Calculated properties

trigonal PtAg in P$\bar{3}$m1, trigonal, (10$\bar{1}$0) surface plane, 9.6 Å film; PBEsol (remark: doubtful: the cells may differ in a second way, such as a distortion that only some of them made, so their differences needn't come from the stated change); E$_{surf}$ 1.37 J m-2
tetragonal Ga$_{4}$SnSb$_{2}$Se in I$\bar{4}$2m, tetragonal, As$_{\mathrm{Sb}}$, 1 in 10; r²SCAN; substitution energy E$_{sub}$ -0.39 eV
monoclinic SrV$_{3}$O$_{8}$ in C2/m, monoclinic, (110) surface plane, 9.3 Å film; SOGGA (remark: doubtful: it includes the strain energy of another functional's geometry); E$_{surf}$ 0.96 J m-2
epsilon-indium monoselenide in P$\bar{6}$m2, hexagonal, atomically thin sheet, 2 layers; PBEsol+D3; conduction band minimum below the vacuum level 4.64 eV; vs experimental value: InSe (layered, R3m): electron affinity = 4.45 eV (few layers)
SrS$_{2}$O$_{6}$ (strontium dithionate), Cl$_{\mathrm{S}}$ in a sheet, 7.14% Cl; r²SCAN; ionization energy 6.32 eV
monoclinic Ba$_{2}$Pd$_{6}$BSb in C2/m, monoclinic, neutral V$_{\mathrm{Pd}}$, 30-atom cell, from the pure elements; PET-OMat-S (machine-learned potential); formation enthalpy 0.92 eV
FeCoNi4S8 in I-4m2, Bi substituting for S (next to 1 Co and 3 Ni), 1 in 16; PBEsol; substitution energy E$_{sub}$ 1.33 eV
orthorhombic ordered CdS$_{0.5}$Se$_{0.5}$ in Pmmn, orthorhombic, (100) surface plane, 5.8 Å film; LDA; work function Φ 5.29 eV
monoclinic Hf$_{3}$ZrTaS$_{6}$Se$_{4}$ in Cm, monoclinic; r²SCAN+D3(BJ); formation energy per atom -1.61 eV per atom
La2Pd3InSi4 in P-4m2; r²SCAN+SOC; electronic density of states near the Fermi level (within about 0.4 eV) 0.315 states/eV per atom
orthorhombic CaFe$_{3}$O$_{5}$ in Cmcm, orthorhombic; r²SCAN; mean atomic volume 10.6 Å³/atom; vs experimental value: volume = 10.62 Å³/atom (diffraction)
VZn3Pt5 in Imm2; r²SCAN+rVV10; electronic density of states near the Fermi level (within about 0.4 eV) 0.605 states/eV per atom
tetragonal NbV$_{5}$W$_{4}$ in P4/mmm, tetragonal; MACE-MPA-0 (machine-learned potential); mean atomic volume 14.9 Å³/atom
tetragonal La$_{4}$BiTe$_{7}$ in P$\bar{4}$m2, tetragonal, neutral V$_{\mathrm{La}}$ (next to 9 Te), 24-atom cell; r²SCAN; electronic density of states near the Fermi level (within about 0.4 eV) 0.369 states/eV per atom
orthorhombic Sc$_{2}$Co$_{3}$RhSn$_{2}$ in Fmmm, orthorhombic; PBEsol+DMFT (remark: doubtful: the result may owe much to the strain of another method's geometry); quasiparticle mass renormalization 1.663
V2PtSi2 in P4/mbm, (100) surface, 6.2 Å film; PBEsol; work function Φ 4.18 eV